First-principles data

| formula | symmetry | system | theory | remark | result | experiment |
|---|---|---|---|---|---|---|
| FeMn | Pm$\bar{3}$m | - | DFT-HSE06 | - | average DOS within approximately ±0.2 eV of the Fermi level 0.655 states/eV per atom; spin polarization P close to the Fermi level -62.31 %; largest local magnetic moment (spin contribution) 4.054 μ_B | - |
| KLiZnTe$_{2}$ | I$\bar{4}$m2 | - | PET-OMat-S (machine-learned potential) | - | mean atomic volume 29.5 Å3/atom | - |
| Mn$_{2}$FeZn | F$\bar{4}$3m | - | DFT-PBEsol | doubtful | incompressibility 163 GPa | - |
| K2NiF4-type Ba$_{2}$ZrO$_{4}$ | - | - | rigid-ion Morse (force field) | - | lowest optical-branch frequency at the BZ center (negative for an imaginary mode) 81.40 cm-1 | - |
| BaIn$_{2}$Te$_{2}$Se$_{2}$ | C2 | - | DFT-PBEsol | doubtful | directionally averaged hole effective mass (harmonic mean) 0.798 m_0 | - |
| CdSnZn$_{2}$Te$_{4}$ | C2/m | - | OFR2 | doubtful: it includes the strain energy of another functional's geometry | E$_{form}$ -0.27 eV/atom | - |
| Y$_{2}$AlAg | Fm$\bar{3}$m | - | r2SCAN+SOC | - | calculated E$_{g}$ 0.00 eV | - |
| KBaHgBi | F$\bar{4}$3m | - | MN15-L | - | m$_{e}$* 0.19 m_0 | - |
| Ti$_{2}$Ru$_{2}$C$_{3}$N | Cmmm | - | DFT-HSE06 | - | E$_{form}$ -0.22 eV/atom | - |
| ordered ZrPdAgIn$_{0.5}$Al$_{0.5}$ | P$\bar{4}$m2 | - | DFT-r2SCAN | - | ρ(300 K) 39.4 micro-ohm cm | - |
| SnPb$_{2}$O$_{4}$ | P1 | +4.5% biaxial strain in the (001) plane, other dimensions held | rVV10 | - | energy relative to the unstrained structure 22.99 meV/atom; direction-averaged in-plane stress σ$_{ip}$ (positive for tension) 4.175 GPa | - |
| NbAl | Pnma | - | rSCAN | doubtful: it includes the strain energy of another functional's geometry | E$_{form}$ -0.31 eV/atom | - |
| BaSiN2 | I-42d | +0.8% biaxial strain in the (110) plane | PET-OMat-S (machine-learned potential) | - | mean atomic volume 14.9 Å3/atom | unstrained BaSiN2 (Cmce): volume = 15.09 Å³/atom (150 K, diffraction) |
| ordered LiMg$_{0.5}$Zn$_{0.5}$Sb | P$\bar{4}$m2 | - | DFT-r2SCAN | - | directionally averaged hole effective mass (harmonic mean) 0.203 m_0 | - |
| Cs2Rb2OIBr | I4mm | - | DSH | - | calculated E$_{g}$ 4.26 eV | - |
| LiBSiS4 | I-4 | - | DFT-PBEsol | - | m$_{e}$* 0.49 m_0 | - |
| P | Amm2 | +2% biaxial strain in the (001) plane, other dimensions held | revPBE0 | - | calculated E$_{g}$ 2.40 eV | unstrained P (black phosphorus, Cmce): band gap = 0.3 eV (direct) |
| Zn$_{2}$RhCu | P4mm | - | PET-OMat-S (machine-learned potential) | - | mean atomic volume 13.7 Å3/atom | - |
| Gd$_{3}$RbTl$_{2}$S$_{6}$ | C2/m | - | DFT-r2SCAN | - | directionally averaged hole effective mass (harmonic mean) 0.513 m_0; G$_{Hill}$ 27.60 GPa; Hill-averaged Young's modulus 69.26 GPa; maximum phonon frequency at Γ (simulation cell) 266.4 cm-1; largest local magnetic moment (spin contribution) 7.000 μ_B; enthalpy of mixing ΔH$_{mix}$ from the R$\bar{3}$m end members GdTlS$_{2}$ and GdRbS$_{2}$ -2.514 meV/atom | - |
| Sc$_{4}$Zn$_{3}$Al | R$\bar{3}$m | - | DFT-HSE06 | doubtful: it includes the strain energy of another functional's geometry | E$_{form}$ -0.43 eV/atom | - |
| KLiGeF6 | P312 | - | DFT-PBEsol | - | incompressibility 29 GPa | - |
| K$_{2}$LiScI$_{2}$Br$_{4}$ | I4/m | +0.75% biaxial strain in the (110) plane | DFT-r2SCAN | - | ε(0) 13.3 | - |
| WRh$_{2}$ | Immm | - | PET-OMat-S (machine-learned potential) | without LO-TO splitting | ω$_{max}$(Γ) 210 cm-1 | - |
| CsLiI2 | Immm | - | r2SCAN+D3(BJ)-ATM | - | m$_{e}$* 0.37 m_0 | - |
| Sc$_{2}$ZrN$_{3}$ | Immm | -0.5% uniaxial strain along [010] | DFT-r2SCAN | without LO-TO splitting | ω$_{max}$(Γ) 554 cm-1 | - |
| Rb$_{2}$BeO$_{2}$ | I4/mmm | - | PBEsol+D3(BJ) | - | E$_{form}$ -1.76 eV/atom | - |
| WIr$_{2}$Ni | I4/mmm | - | DFT-PBEsol | - | lowest optical-branch frequency at the BZ center (negative for an imaginary mode) 133.3 cm-1 | - |
| YZn2Ga2 | I4/mmm | at 1.5 GPa | r2SCAN+SOC | - | mean atomic volume 17.6 Å3/atom | - |
| HfTaSi$_{2}$C$_{4}$ | P3m1 | - | DFT-PBEsol | - | C33 380.2 GPa; C44 19.84 GPa; Poisson's ratio (Voigt–Reuss–Hill average) 0.361 | - |
| ordered Ba$_{0.5}$Ca$_{0.5}$As | P$\bar{6}$m2 | +2% uniaxial strain along [1-100] | SG4 | without LO-TO splitting | ω$_{max}$(Γ) 222 cm-1 | - |
| ordered Co$_{2}$Si$_{0.5}$Ge$_{0.5}$ | P4/mmm | - | r2SCAN-L | - | average DOS within approximately ±0.4 eV of the Fermi level 1.518 states/eV per atom | - |
| Nb$_{2}$AuB$_{2}$ | Cmmm | - | DFT-HSE06 | doubtful: it includes the strain energy of another functional's geometry | E$_{form}$ -0.64 eV/atom | - |